MgSnO2 [Pmc21] was studied in PET-OMat-S (machine-learned potential), where its average volume per atom equals 17 Å^3/atom. LaNi2P2 [I4/mmm, no. 139] was studied in DFT (PBEsol), where its average DOS within approximately ±0.2 eV of the Fermi level equals 0.387 states/eV per atom. Within mBJ, AlB2N3 [Cm, no. 8] (at 4 GPa) is found to have an electron effective mass m* of 0.96 m₀. A freestanding sheet of BO2N (+0.5% uniaxial strain in its plane, at right angles to a shortest lattice vector) was studied in rev-vdW-DF2, where its E_strained − E_unstrained equals 0.166 meV atom⁻¹ and its 2D uniaxial stress σ (positive in tension) equals 0.666 N/m. MoTiCN [Pm, no. 6] was studied in DFT (r2SCAN), where its enthalpy of formation equals -0.9 eV per atom. Within rigid-ion Morse (force field), GeSi2O6 [C2, no. 5] (+2% biaxial strain in the (001) plane, other dimensions held) is found to have an E_strained − E_unstrained of 2.489 meV atom⁻¹ and a mean in-plane stress σ_∥ (positive = tensile) of 1.374 GPa. Within DFT (PBEsol), KEuAu2As2 [P-3m1, no. 164] is found to have a net spin moment of 1.1 μ_B/atom. When SiC (P3m1) is measured, the volume is 10.35 Å³/atom (diffraction). Within MACE-MPA-0 (machine-learned potential), 14H-SiC is found to have an average volume per atom of 11 Å^3/atom. Within DFT (PBE), AlBN2 [P3m1] is found to have an average volume per atom of 8 Å^3/atom. Within PET-OMAD-S (machine-learned potential), NbMoAs2 [Pmm2, no. 25] (+2% biaxial strain in the (010) plane) is found to have an E_strained − E_unstrained of 8.281 meV atom⁻¹ and a mean in-plane stress σ_∥ (positive = tensile) of 3.874 GPa. As measured, VN (Fm-3m) has a bulk modulus of 268 GPa (single crystal, film, Voigt-Reuss-Hill average of measured single-crystal elastic constants). Within DFT (PBE), rock-salt VN [Fm-3m, no. 225] is found to have a bulk modulus B of 316 GPa. Within DFT (PBE), Zr2MnP2 [P63/mmc, no. 194] is found to have an enthalpy of formation of -1.0 eV per atom. Within HSE06@PBE, AlGaF6 [R-3, no. 148] (+0.75% biaxial strain in the (0001) plane) is found to have a calculated energy gap of 8.0 eV. AgCu2Al [R-3m, no. 166] was studied in DFT (PBE), where its average DOS within approximately ±0.2 eV of the Fermi level equals 0.280 states/eV per atom. Within LAK, WTiO4 [P21/c, no. 14] (remark: doubtful: it includes the strain energy of another functional's geometry) is found to have an enthalpy of formation of -2.7 eV per atom. Within MACE-MPA-0 (machine-learned potential), ZrTiSi2 [Pmmm, no. 47] (remark: without LO-TO splitting) is found to have a top zone-centre optical mode of 358 cm-1.